- Bi2MnTe4 [R-3m]: vdW-DF3-opt2 (remark: in its own antiferromagnetic order) magnetic moment per atom 0.00 Bohr magnetons per atom
- ε-TeI4, on the r2SCAN+rVV10 structure: r²SCAN+rVV10 with independent particles and HSE06's gap, where absorption reaches 1 per μm computed optical band gap 2.31 eV
- rocksalt RbI: HSE06 computed E_gap 4.79 eV; vs measured: band gap 6.3 eV (NaCl structure)
- cotunnite-type CaH2: BEEF-vdW a-axis length 5.967 Å, unit cell dimension b 3.599 Å, lattice constant c 6.830 Å; vs measured: a = 5.925, b = 3.581, c = 6.776 Å (diffraction, on the paper's own axes)
- FeGeO6H6 [P1]: HSEsol Fe spin magnetic moment ms 3.50 μ_B
- orthorhombic perovskite OsNaO3: r²SCAN+rVV10, corrected for spin-orbit coupling E_form -1.48 eV/atom
- C14 Al2Zr: PBE+D3 cell volume per atom 17.1 Å³/atom
- D03 AlFe3: PBE+D3 bulk modulus B0 189 GPa; vs measured: bulk modulus 136 GPa (298 K, isothermal)
- Bi4O3(BO3)2 [P21/c]: RPBE (remark: it relaxed far from the starting structure) clamped-ion dielectric permittivity ε(∞) 4.85
- Na2WO4 [Fd-3m]: PBE+D3 E_form -2.20 eV/atom; vs measured: formation enthalpy -1545 kJ/mol, or -2.287 eV/atom (reaction calorimetry)
- AlLa [Cmcm]: MS2 a-axis length 9.411 Å, unit cell dimension b 7.714 Å, lattice constant c 5.719 Å
- L21 AlTiCo2: BLYP a-axis length 5.892 Å; vs measured: a = 5.849 Å
- CuCaP2O7 [P21/c]: PBEsol (remark: of the electrons alone, at long wavelengths) refractive index 1.91, birefringence 0.195
- monoclinic Ga2S3: rVV10 cell volume per atom 22.3 Å³/atom; vs measured: volume 21.34 Å³/atom (294 K, diffraction)
- Hg3Bi2S2Cl8 [C2/m]: BEEF-vdW computed smallest direct band-gap energy Eg,dir 2.75 eV; vs measured: band gap 3.26 eV (optical measurement)
- scheelite-type GdLiF4: r²SCAN+D4, with HSE06's ε∞ static dielectric constant ε0 7.9